First-principles data

* SrPb2Te2Se in C2: DFT-r2SCAN volume 34.0 Å³ per atom
* GeSb2Se2Te2 in R-3m: DFT-PBEsol volume 26.3 Å³ per atom
* PdF$_{4}$ in I4$_{1}$md, No. 109: BLYP volume 13.3 Å³ per atom; vs lab value: PdF4 (Fdd2): volume 12.57 Å³/atom (diffraction)
* BaSrMg$_{2}$Co$_{2}$Ga$_{4}$ in P4/mmm, No. 123: DFT-r2SCAN volume 21.0 Å³ per atom
* LaBiO$_{2}$Se in P2$_{1}$/m, No. 11: SevenNet-l3i5 (machine-learned potential) volume 21.5 Å³ per atom
* ZrTaAu$_{8}$ in Cmmm, No. 65: HSEsol volume 17.4 Å³ per atom
* HfZr$_{5}$MnZn$_{5}$ in Imm2, No. 44: DFT-PBEsol volume 17.4 Å³ per atom
* RhAsSe in P2$_{1}$3, No. 198: AM05 volume 17.6 Å³ per atom
* ordered BaSi$_{0.5}$Ge$_{1.5}$ in Imm2, No. 44: DFT-PBEsol volume 26.8 Å³ per atom
* RuIr$_{3}$ in R$\bar{3}$m, No. 166: DFT-r2SCAN volume 14.1 Å³ per atom
* CsTiTeSe in Cc, No. 9: SCAN+rVV10 volume 37.9 Å³ per atom
* In2PSb in Ima2: DFT-PBEsol volume 29.8 Å³ per atom
* Cu4Cd2Si2Te3S5 in Pm: DFT-PBEsol volume 21.6 Å³ per atom
* Co$_{2}$NiAg in I4/mmm, No. 139: DFT-r2SCAN volume 12.4 Å³ per atom
* bcc V: DFT-PBEsol volume 13.0 Å³ per atom; vs lab value: volume 13.83 Å³/atom (298 K, diffraction)
* Sc4TlIn3Se8 in R-3m: DFT-HSE06 volume 25.8 Å³ per atom
* HfNiAl in P$\bar{6}$2m, No. 189: DFT-PBEsol volume 15.2 Å³ per atom
* HfV$_{4}$W$_{4}$ in Imm2, No. 44: PET-MAD-S 1.6 (machine-learned potential) volume 15.4 Å³ per atom
* Mg4ZnS4Te in Cm: MACE-MPA-0 (machine-learned potential) volume 24.5 Å³ per atom
* L12 Cu$_{3}$Zn: MACE-MPA-0 (machine-learned potential) volume 12.5 Å³ per atom
* Pd$_{3}$CuO in Pm$\bar{3}$m, No. 221: SevenNet-0 (machine-learned potential) volume 13.4 Å³ per atom
* Heusler VNi$_{2}$Ga: SevenNet-0 (machine-learned potential) volume 12.2 Å³ per atom; vs lab value: volume 12.23 Å³/atom (diffraction)
* AgTlO$_{2}$ in R$\bar{3}$m, No. 166: DFT-r2SCAN volume 16.3 Å³ per atom
* LiMg3Rh4Zn4 in Cm: DFT-r2SCAN volume 14.2 Å³ per atom
* ZrNiBi in Cmcm, No. 63: r2SCAN+D3(BJ) volume 21.8 Å³ per atom
* BaSrAgBi in F$\bar{4}$3m, No. 216: DFT-r2SCAN volume 34.9 Å³ per atom
* ScCu$_{2}$AlGa$_{2}$ in Cccm, No. 66: DFT-HSE06 volume 15.6 Å³ per atom
* LiPtPd$_{2}$ in Cmmm, No. 65: DFT-HSE06 volume 14.3 Å³ per atom
* RbIn$_{3}$ in I$\bar{4}$m2, No. 119: PET-MAD-S 1.6 (machine-learned potential) volume 34.2 Å³ per atom
* ordered Hf$_{0.25}$Zr$_{1.75}$O in Cm, No. 8: DFT-PBEsol volume 15.4 Å³ per atom
* TaIr5 in Cmmm: DFT-r2SCAN volume 14.7 Å³ per atom
* Pt$_{5}$PdS$_{12}$ in C2/m, No. 12: r2SCAN+D3(BJ) volume 19.1 Å³ per atom